Formula & Space group & System & Theory & Remark & Result & measured \\
\hline
FePt$_3$ & P4/mmm, No. 123 & at 3 gigapascals & PW91 & - & density of states within about 0.4 eV of the Fermi energy 0.987 states/eV per atom; maximum site-projected spin moment 3.141 Bohr magnetons & FePt3 (Pm-3m) at ambient pressure: ordered moment 3.3 μB (for Fe, neutron diffraction) \\
TiVCo$_2$Si$_2$ & Pmc2$_1$, No. 26 & - & GGA-PBE & - & density of states within about 0.4 eV of the Fermi energy 0.785 states/eV per atom & - \\
HfZr2TaSe8 & C2/m & - & r2SCAN+D3(BJ) & doubtful & density of states within about 0.4 eV of the Fermi energy 0.249 states/eV per atom & - \\
HfCo$_6$Ge$_4$Si$_2$ & P$\bar{6}$m2, No. 187 & under biaxial strain of -1% in the (11$\bar{2}$0) plane & r²SCAN & - & density of states within about 0.4 eV of the Fermi energy 0.534 states/eV per atom; total energy per atom referenced to zero strain 3.781 meV/atom; mean in-plane stress σ$_∥$ (positive = tensile) -4.832 GPa & - \\
Hf$_3$NbFe$_8$ & P3m1, No. 156 & uniaxial strain ε = -0.8% along [0001] & GGA-PBE & - & density of states within about 0.4 eV of the Fermi energy 1.027 states/eV per atom; degree of spin polarisation around E$_F$ -8.95 %; maximum site-projected spin moment 1.744 Bohr magnetons; total energy per atom referenced to zero strain 0.672 meV/atom; σ (uniaxial, tension positive) -1.921 GPa & - \\
Al$_3$B$_5$N$_8$ & P3m1, No. 156 & at 0.5 gigapascals & PBE+D3(BJ) & - & density of states within about 0.4 eV of the Fermi energy 0.175 states/eV per atom & - \\
Nb$_5$As$_6$ & P6$_3$/mcm, No. 193 & - & r²SCAN & - & density of states within about 0.4 eV of the Fermi energy 0.576 states/eV per atom & - \\
Co$_6$GeSi$_5$ & Pmm2, No. 25 & uniaxial strain ε = -0.75% along [001] & GGA-PBEsol & - & density of states within about 0.4 eV of the Fermi energy 0.697 states/eV per atom; degree of spin polarisation around E$_F$ -5.43 %; maximum site-projected spin moment 0.417 Bohr magnetons; total energy per atom referenced to zero strain 0.657 meV/atom; σ (uniaxial, tension positive) -2.517 GPa & - \\